Computed values

With r2SCAN+U, we obtain for spinel magnesium ferrite a calculated density of 4.38 g cm⁻³ and an energy relative to competing phases of 39 meV per atom. Experiment gives it a density of 4.52 g/cm³ (cubic).

With hybrid DFT (HSE06), we obtain for KSF (P-3m1, No. 164) a computed bandgap of 9.67 eV. When K2SiF6 (Fm-3m) is measured, the optical gap is 9.6 eV (powder, 7.3 K, exciton peak in synchrotron VUV luminescence excitation spectrum).